According to r²SCAN+D4, Cd5ZnSe3Te3 in P3m1, trigonal has a V/N of 30.5 Å³/atom. According to DFT (r2SCAN), GaAl2As2P in I-4m2, tetragonal has a V/N of 22.0 Å³/atom. At the hybrid DFT (HSE06) level, AlZr3Ti2 in P4/mmm shows a V/N of 20.0 Å³/atom. According to rev-vdW-DF2, Ir4GeSi in P4/mmm has a V/N of 15.4 Å³/atom. At the r²SCAN+SOC level, intermetallic ZrNiCuAl in P-6m2, hexagonal shows a V/N of 14.9 Å³/atom. According to BEEF-vdW, Ag2WS4 in I-42m (remark: doubtful: it relaxed to a cell whose proportions differ from the given one's by over 8%) has a V/N of 28.1 Å³/atom. According to MACE-MPA-0 (machine-learned potential), potassium copper carbide (KCuC2) in P4/mmm, tetragonal has a V/N of 22.4 Å³/atom. Experiment gives KCuC2 (P42/mmc) a volume of 22.92 Å³/atom (diffraction). At the DFT (LDA) level, intermetallic VWPd2 in Cmmm, orthorhombic shows a V/N of 14.0 Å³/atom. According to DFT (PBEsol), intermetallic RuNi2Al3 in P4/mmm, tetragonal has a V/N of 12.3 Å³/atom. At the DFT (r2SCAN) level, barium aluminum oxide (Ba3Al4O9) in R-3m, rhombohedral shows a V/N of 11.8 Å³/atom. At the PET-OMat-S (machine-learned potential) level, hafnium zirconium gallium nitride (HfZr5Ga3N3) in Cm, monoclinic shows a V/N of 16.2 Å³/atom. According to PET-OMAD-S (machine-learned potential), yttrium vanadium oxide (YVO4) in I41/amd, tetragonal has a V/N of 13.1 Å³/atom. Experimentally, YVO4 (I41/amd) has a volume of 13.28 Å³/atom (diffraction). At the DFT (LDA) level, intermetallic Mo2RhIr in Pmmm, orthorhombic shows a V/N of 14.2 Å³/atom. According to PET-OMat-S (machine-learned potential), Cd4SnTe5 in I4/mmm has a V/N of 29.6 Å³/atom. At the PET-MAD-S 1.6+D3(BJ) (machine-learned potential) level, O3-NaCoO2 in R-3m shows a V/N of 9.2 Å³/atom. According to r²SCAN+rVV10, lanthanum copper indium oxide (LaCu2InO4) in P-3m1, trigonal (-3% isotropic strain within the (0001) plane) has a V/N of 15.3 Å³/atom. According to hybrid DFT (HSE06), HgSc2SeTe3 in P1, triclinic has a V/N of 35.6 Å³/atom. At the r²SCAN+D3(BJ) level, Ga4Te3Se in P3m1 (at 6 GPa) shows a V/N of 25.2 Å³/atom. According to Stillinger-Weber (force field), Cd4Hg2Se2TeS3 in C2, monoclinic has a V/N of 27.3 Å³/atom. At the DFT (PBEsol) level, Co4Al3Ge in P4/mmm (-3% biaxial strain in the (001) plane) shows a V/N of 11.2 Å³/atom. According to HSE06+D3(BJ), ZrIBr2 in Ama2, orthorhombic has a V/N of 31.6 Å³/atom. At the DFT (r2SCAN) level, intermetallic IrCuAl2 in Fm-3m, cubic shows a V/N of 13.3 Å³/atom. At the DFT (LDA) level, intermetallic Mg2Y in P6/mmm, hexagonal shows a V/N of 24.4 Å³/atom. Experiment gives Mg2Y (P63/mmc) a volume of 25.65 Å³/atom (diffraction). At the DFT (PBEsol) level, gallium aluminum nitride (Ga3AlN4) in I-42m, tetragonal shows a V/N of 11.1 Å³/atom.